{"formula": "BeGeS₃", "sg": "R3m, #160", "xc": "PBE+D3(BJ)", "calculated E_gap [eV]": 0.7}
{"formula": "2H-tungsten diselenide", "case": "-2.25% (0001) biaxial strain", "xc": "PBE+D3(BJ)", "calculated E_gap [eV]": 0.9, "measured": "unstrained WSe2 (P63/mmc): band gap 1.35 eV (295 K, optical absorption and photoresponse)"}
{"formula": "GaSe", "sg": "P63/mmc", "case": "started as NiAs type", "xc": "PBE+D3(BJ)", "calculated E_gap [eV]": 0.0, "measured": "GaSe (β): band gap 2.1 eV (single crystal)"}
{"formula": "cubic potassium niobate", "xc": "vdW-DF-C09", "calculated E_gap [eV]": 1.4}
{"formula": "Pb₂SSe", "case": "atomically thin sheet", "xc": "HSE03", "calculated E_gap [eV]": 1.7}
{"formula": "TiHfN₂", "sg": "P4/mmm, #123", "xc": "hybrid DFT (HSE06)", "calculated E_gap [eV]": 0.0}
{"formula": "SnFCl", "sg": "P4/nmm, #129", "xc": "HSE06@PBE", "calculated E_gap [eV]": 3.4}
{"formula": "Cu4TiS4", "sg": "I-42m", "case": "at 20 GPa", "xc": "mBJ", "calculated E_gap [eV]": 1.7}
{"formula": "h-scandium nitride", "sg": "P6₃/mmc, #194", "xc": "DFT-PBE", "calculated E_gap [eV]": 0.5, "measured": "ScN (Fm-3m): band gap 0.9 eV"}
{"formula": "wurtzite MgTe", "sg": "P63mc", "case": "at 3 GPa", "xc": "r2SCAN+SOC", "calculated E_gap [eV]": 3.2, "measured": "MgTe (β, wurtzite, P63mc) at ambient pressure: band gap 3.49 eV (direct)"}
{"formula": "t-hafnium oxide", "xc": "hybrid DFT (HSE06)", "calculated E_gap [eV]": 6.3, "measured": "HfO2 (phase not stated): band gap 5.5 eV"}
{"formula": "GaInPSb", "sg": "R3m", "xc": "hybrid DFT (HSE06)", "calculated E_gap [eV]": 0.8}
{"formula": "ZnCdMgO₃", "sg": "P3m1, #156", "case": "+2% (112̄0) biaxial strain", "xc": "PBE+D3(BJ)", "calculated E_gap [eV]": 0.9}
{"formula": "AlGa₂InSe₄", "sg": "P3m1, #156", "xc": "HSEsol", "calculated E_gap [eV]": 1.4}
{"formula": "HfWSTe₃", "sg": "P3̄m1, #164", "xc": "DFT-PBE", "calculated E_gap [eV]": 0.0}
{"formula": "ZnAgN", "sg": "P6₃/mmc, #194", "xc": "DFT-PBEsol", "calculated E_gap [eV]": 0.0}
{"formula": "Sn₂Si₅", "sg": "R3m, #160", "xc": "DFT-PBEsol", "calculated E_gap [eV]": 0.0}
{"formula": "Mo₂Ti", "sg": "Fmmm, #69", "case": "uniaxial strain ∥ [010]: -2%", "xc": "DFT-PBEsol", "calculated E_gap [eV]": 0.0}
{"formula": "SnCs₂GeBr₃Cl₃", "sg": "Pmmm, #47", "case": "+3% (001) biaxial strain", "xc": "DFT-PBEsol", "calculated E_gap [eV]": 0.2}
{"formula": "VWS₄", "sg": "P6̄m2, #187", "case": "-1% (0001) biaxial strain", "xc": "DFT-PBE", "calculated E_gap [eV]": 0.0}
{"formula": "LiCoF4", "sg": "I41/amd", "xc": "PBE+U", "calculated E_gap [eV]": 2.0}
{"formula": "Si3C5", "case": "sheet, -1.6% biaxial strain in its plane", "xc": "DFT-PBE", "calculated E_gap [eV]": 0.4}
{"formula": "SnMg₄SiO₈", "sg": "P3m1, #156", "case": "constrained to the Mg₄GeSiO₈ lattice", "xc": "DFT (r2SCAN)", "calculated E_gap [eV]": 4.0}
{"formula": "SnTe₂ (tin ditelluride)", "sg": "P3̄m1, #164", "case": "constrained to the PtTe₂ lattice", "xc": "SCAN", "calculated E_gap [eV]": 0.0}
{"formula": "WS₃ (tungsten trisulfide)", "sg": "Pm3̄m, #221", "case": "+4.5% (001) biaxial strain", "xc": "hybrid DFT (HSE06)", "calculated E_gap [eV]": 0.0}
{"formula": "Li₂AuAsS₄", "sg": "P4̄2m, #111", "xc": "DFT-PBEsol", "calculated E_gap [eV]": 0.3}
{"formula": "SnCa₆Sr", "sg": "P4/mmm, #123", "xc": "SCAN", "calculated E_gap [eV]": 0.0}
{"formula": "Zn₂SSe", "sg": "Cm, #8", "xc": "PBE0@PBE", "calculated E_gap [eV]": 3.5}
{"formula": "Sn₂Ge₂SeTe₃", "sg": "Pm, #6", "case": "uniaxial strain ∥ [100]: -2.25%", "xc": "PBE+D2", "remark": "doubtful: the gap is so narrow that the bands may be crossed or inverted", "calculated E_gap [eV]": 0.1}
{"formula": "NbLi₂SbO₆", "sg": "R3̄, #148", "xc": "DFT-PBEsol", "calculated E_gap [eV]": 2.6}
{"formula": "Ge₈S₂Se₅Te", "sg": "Pm, #6", "xc": "DFT (r2SCAN)", "calculated E_gap [eV]": 0.8}
{"formula": "gamma′-Ni₂Fe₂N", "case": "+1.2% (001) biaxial strain", "xc": "DFT-PBEsol", "calculated E_gap [eV]": 0.0}